Calculated properties

| formula | symmetry | functional | formation energy [eV/atom] | expt. |
|---|---|---|---|---|
| Bi₄SiTe₇ | #164 | r²SCAN+rVV10 | -0.17 | - |
| YTcRu | #63 | r2SCAN | -0.29 | - |
| GeSb₂ | #164 | r²SCAN+rVV10 | 0.13 | - |
| DyCoGa5 | P4/mmm | r2SCAN | -0.46 | - |
| WS2 | P-62c | r²SCAN+rVV10 | -0.90 | WS2 (P63/mmc): formation enthalpy = -259.4 kJ/mol (thermochemical tables) |
| YCuZnAs₂ | #156 | HSE06 | -0.83 | - |
| FeNiBe2 | P4/mmm | r2SCAN | -0.28 | - |
| CoFe₃Rh₈O₁₆ | #8 | r²SCAN+U | -1.14 | - |